Within PBE+D3(BJ), rhombohedral InGaSeTe (R3m) (-1.5% biaxial strain in the (0001) plane) is found to have a volume per atom of 29 Å³/atom.

rhombohedral TiTaNb2Co8 (R3m) was studied in GGA-PBEsol, where its volume per atom equals 12 Å³/atom.

Within r²SCAN+D3(BJ), hexagonal GaSe (gallium monoselenide) (P63/mmc) (started as wurtzite) is found to have a volume per atom of 24 Å³/atom. In the lab, GaSe (P-6m2) shows a volume of 24.14 Å³/atom (diffraction).

trigonal B3NP2 (P3m1) was studied in PET-OMAD-S (machine-learned potential), where its volume per atom equals 10 Å³/atom.